Simulation summary

PBEsol predicts that Mg3Hf4Zr2 (P-1) (at 2 GPa) has a lowest optical phonon at the zone centre (negative if imaginary) of 79.49 cm⁻¹. r2SCAN predicts that K₂HgSnSSe₃ (Cm) (remark: doubtful) has a hole mass (harmonic mean over directions) of 1.189 m_e. SevenNet-l3i5 (machine-learned potential) gives scheelite-type HfGeO₄ (remark: without LO-TO splitting) a highest zone-center phonon of 752 cm⁻¹. HSE12+SOC gives LaRuRh2B (P4/mmm) a density of states within about 0.2 eV of the Fermi level of 0.394 states/eV per atom. PBEsol predicts that Hf₂FeCu (Fm3̄m) (remark: without LO-TO splitting) has a highest zone-center phonon of 177 cm⁻¹. r2SCAN gives hexagonal WSi₂ (-0.5% uniaxial strain along [1-100]) (remark: doubtful: the gap is so narrow that the bands may be crossed or inverted) a calculated smallest direct gap of 0.815 eV. mBEEF gives Sr₂IrH₅ (I4mm) (+1.2% uniaxial strain along [001]) a volume of 14.3 Å³ per atom. In the lab, VSi2 (P6422) shows a resistivity of 59.6 μΩ cm (CrSi2 type, single crystal, in the basal plane, 298 K) and a resistivity of 34.1 μΩ cm (CrSi2 type, single crystal, along c, 298 K). r2SCAN predicts that C40 VSi2 (P6422) has a resistivity from phonons at 300 K (in the basal plane) of 68.63 μΩ cm, a resistivity from phonons at 300 K (along c) of 32.90 μΩ cm, an electron-phonon coupling constant λ of 0.404 and an electrons' mean free path at 300 K of 4.328 nm. PBEsol predicts that Cd₄ZnS₄Se (R3m) (+3.6% biaxial strain in the (0001) plane) has an energy relative to the unstrained cell of 19.64 meV/atom and a mean in-plane stress, positive in tension of 3.516 GPa. r2SCAN gives Ga3Al2As4Sb (R3m) (remark: without LO-TO splitting) a highest zone-center phonon of 372 cm⁻¹. HSE06 predicts that Zr2ZnN (P63/mmc) has a calculated band gap of 0.00 eV. EAM (force field) gives Ta2WMo (F-43m) a longitudinal speed of sound in a polycrystal of 4.806 km/s, a transverse speed of sound in a polycrystal of 2.492 km/s and an elastic Debye temperature of 324.7 K. r2SCAN predicts that Cu₆ZnAl (P6̄m2) has a density of states within about 0.2 eV of the Fermi level of 0.306 states/eV per atom. rMS-RPBEl predicts that Ag₄SnBi (P4/mmm) has a formation energy of 0.04 eV per atom. r²SCAN+rVV10 predicts that Ti3Se5Te (P3m1) has a formation energy of -1.23 eV per atom. r2SCAN gives K₂SnCl₆ (P3̄m1) (remark: doubtful) a hole mass (harmonic mean over directions) of 1.652 m_e. HSE12s gives CdLa₃O (Pm3̄m) (+2% uniaxial strain along [110]) an energy relative to the unstrained cell of 3.177 meV/atom and a uniaxial stress, positive in tension of 1.880 GPa. r2SCAN predicts that Cd₄Pb₂SSe₅ (P3m1) has a formation energy of -0.65 eV per atom. r2SCAN gives InGaAl₂N₄ (Amm2) (-1.5% biaxial strain in the (001) plane, other dimensions held) an energy relative to the unstrained cell of 7.430 meV/atom and a mean in-plane stress, positive in tension of -6.571 GPa. In experiments on ZrO2 (P21/c), the bulk modulus is 187 GPa (single crystal, average of single-crystal elastic constants from Brillouin scattering). r2SCAN gives monoclinic ZrO2 (P21/c) a bulk modulus of 187 GPa. PBEsol predicts that NiAs-type BaO has a volume of 19.9 Å³ per atom. r²SCAN+D3(BJ)-ATM predicts that BaHSCl (P6₃mc) (remark: without LO-TO splitting) has a highest zone-center phonon of 2712 cm⁻¹. LAK gives Sc₃ZnAl₃Ge₂ (P6̄2m) a calculated band gap of 0.00 eV. BLYP predicts that ordered InP₀.₂Sb₀.₈ (R3m) (+1.5% biaxial strain in the (0001) plane) has a density of states within about 0.2 eV of the Fermi level of 0.085 states/eV per atom, an energy relative to the unstrained cell of 3.536 meV/atom and a mean in-plane stress, positive in tension of 0.979 GPa. PBEsol gives V₄Pt (R3̄m) a lowest optical phonon at the zone centre (negative if imaginary) of 151.8 cm⁻¹, a resistivity from phonons at 300 K (in the basal plane) of 30.61 μΩ cm, a resistivity from phonons at 300 K (along c) of 23.27 μΩ cm, an electron-phonon coupling constant λ of 0.456 and an electrons' mean free path at 300 K of 3.813 nm. PBEsol gives BaSr₂CaTe₄ (P2/m) a transverse speed of sound in a polycrystal of 2.066 km/s and an elastic Debye temperature of 206.2 K. HSE06 gives Ge₇Sb (R3m) a calculated band gap of 0.00 eV. PBEsol gives Al₆As₅Sb (P3m1) (-1.5% biaxial strain in the (0001) plane) a lowest optical phonon at the zone centre (negative if imaginary) of 37.81 cm⁻¹, a mean lattice thermal conductivity at 300 K of 29.14 W/(m K), a lattice thermal conductivity across the c axis at 300 K of 33.69 W/(m K) and a mean lattice thermal conductivity at 300 K with a single isotope of each element of 29.29 W/(m K). Measurements on Ba2BiTaO6 (R-3) find a band gap of 3.2 eV (film, 40 nm, optical absorption). r2SCAN gives monoclinic Ba₂BiTaO₆ (-2% uniaxial strain along [001]) a calculated band gap of 2.78 eV. HSE03 gives CaAu₂AgZn₂ (P3̄m1) a calculated band gap of 0.00 eV. r²SCAN+rVV10 gives InLiSn (F4̄3m) a formation energy of -0.15 eV per atom. PBEsol gives LiCa₂AgBr₆ (R3) (+3% uniaxial strain along [1-100]) an energy relative to the unstrained cell of 1.629 meV/atom and a uniaxial stress, positive in tension of 0.625 GPa.